Formula; Space group; System; Method; Remark; Result; measured
Ba5Fe11BO23; P3; -; r2SCAN meta-GGA; the magnetic order is undecided; "largest atom-resolved magnetic moment 3.89 Bohr magnetons; magnetization 0.10 T; energy change from FM to the most stable non-FM ordering -426 meV per magnetic atom"; -
Ba₃RhH₅; I4/mcm; -; r2SCAN meta-GGA; -; total magnetic moment per atom 0.00 Bohr magnetons per atom; -
1T-platinum diselenide; -; -; r2SCAN+rVV10; -; "density ρ 9.23 g/cm3; formation energy ΔEcp relative to the most competing phases -106 meV/atom; cohesive energy (E_coh) 4.28 eV/atom; total DOS at the Fermi energy 0.08 per eV per atom"; density = 9.53 g/cm³
Na₂Ta₆B₃S₆; P3̄1m; -; r2SCAN meta-GGA; -; volume per atom 16.7 Å3/atom; -
CsCuO₂; Fd3̄m; -; r2SCAN+rVV10; -; "density ρ 5.20 g/cm3; cohesive energy (E_coh) 3.58 eV/atom; total DOS at the Fermi energy 0.499 per eV per atom"; -
rhenium tetraboride; P6₃/mmc; -; r2SCAN meta-GGA; -; calculated band gap 0.00 eV; -
MgFeMo₂O₈; P2; -; r2SCAN+U; -; E_f -2.08 eV/atom; -
Cs₂Ag₂MnTe₄; C222; -; r2SCAN meta-GGA; -; "largest atom-resolved magnetic moment 3.93 Bohr magnetons; magnetization 0.11 T; spin polarization ratio at the Fermi energy (absolute value) 89 %; energy change from FM to the most stable non-FM ordering 40 meV per magnetic atom"; -
Eu₃Au₂Zn₂Sb₄; P3̄m1; -; r2SCAN+rVV10; -; volume per atom 26.2 Å3/atom; -
Re3P; Cmcm; -; DFT (PBE); -; E_f -0.08 eV/atom; -
NaBeN; Pnma; -; r2SCAN meta-GGA; -; E_f -0.60 eV/atom; -
MnFePt₂; P4/mmm; -; r2SCAN meta-GGA; -; "largest atom-resolved magnetic moment 3.99 Bohr magnetons; magnetization 0.75 T; spin polarization ratio at the Fermi energy (absolute value) 60 %; energy change from FM to the most stable non-FM ordering -121 meV per magnetic atom"; -
AcHfF₇; R3; -; HSE06 hybrid DFT; -; calculated direct band gap 9.69 eV; -
ZnMnF₄; I4₁md; -; a study of an altermagnet's splitting in HSE06 (with r2SCAN+U's k-mesh correction); -; average altermagnetic spin splitting (HSE06) 0.064 eV; -
TaI₃Br; C2/m; -; HSE06 hybrid DFT; -; "calculated direct band gap 1.18 eV; calculated Eg (with SOC) 0.97 eV"; -
LiCaAlF6; P-31c; -; r2SCAN meta-GGA; -; total magnetic moment per atom 0.00 Bohr magnetons per atom; -
NbFeCoGe; F4̄3m; -; r2SCAN meta-GGA; -; volume per atom 12.9 Å3/atom; -
vanadium carbide; P6₃/mmc; -; DFT (PBE); -; "shear modulus 229 GPa; Young modulus 550 GPa"; VC (Fm-3m): shear modulus = 163 GPa (polycrystal, 298 K), Young's modulus = 421.69 GPa (293 K)
AgMnF₃; Pm3̄m; start: HSE06; G₀W₀@HSE06; -; "bandgap from single-shot GW on top of HSE06 3.45 eV; G0W0/HSE06 lowest spin-allowed direct bandgap 3.51 eV; CBM spin splitting ΔE_CBM (G₀W₀/HSE06) 0.00 eV; splitting between majority- and minority-spin valence band edges in HSE06-based G0W0 0.00 eV"; -
Tl₄Hg₃O₄; P2/m; -; r2SCAN+rVV10; -; volume per atom 22.3 Å3/atom; -
V₂Re₃B₃; I4cm; -; r2SCAN meta-GGA; -; "shear modulus 171 GPa; Young modulus 439 GPa"; -
CsNbI₄Cl₂; C2/m; -; HSEsol; -; total magnetic moment per atom 0.00 Bohr magnetons per atom; -
CsLiBeTe₂; Cmme; -; r2SCAN+rVV10; -; volume per atom 29.4 Å3/atom; -
TbAuSn; P6₃mc; -; r2SCAN meta-GGA; -; E_f -0.93 eV/atom; -
BaMnS₂; Pnma; -; r2SCAN meta-GGA; -; E_f -1.81 eV/atom; -
Ca₂EuWO₆; R3; -; r2SCAN meta-GGA; -; "shear modulus 56 GPa; Young modulus 146 GPa"; -
Heusler ScAu₂In; -; -; DFT (PBE); -; "density ρ 11.71 g/cm3; formation energy ΔEcp relative to the most competing phases 8 meV/atom; cohesive energy (E_coh) 3.76 eV/atom; total DOS at the Fermi energy 0.47 per eV per atom"; -
CrReO4; C2/m; -; r2SCAN+rVV10; -; total magnetic moment per atom 0.00 Bohr magnetons per atom; -
VMo₂C₂; Pbcn; -; r2SCAN meta-GGA; -; "density ρ 8.00 g/cm3; formation energy ΔEcp relative to the most competing phases 33 meV/atom; cohesive energy (E_coh) 6.53 eV/atom; total DOS at the Fermi energy 0.52 per eV per atom"; -
K-dawsonite (potassium aluminum carbonate hydroxide); -; -; DD-r2SCANH; -; lowest direct band-to-band transition energy minus band gap in DD-r2SCANH 0.00 eV; -
Na6Si2O7; P1; -; HSE06 hybrid DFT; -; calculated direct band gap 5.32 eV; -
α-germanium telluride; -; -; r2SCAN+rVV10; -; volume per atom 27.2 Å3/atom; GeTe (Fm-3m): volume = 27.16 Å³/atom (diffraction)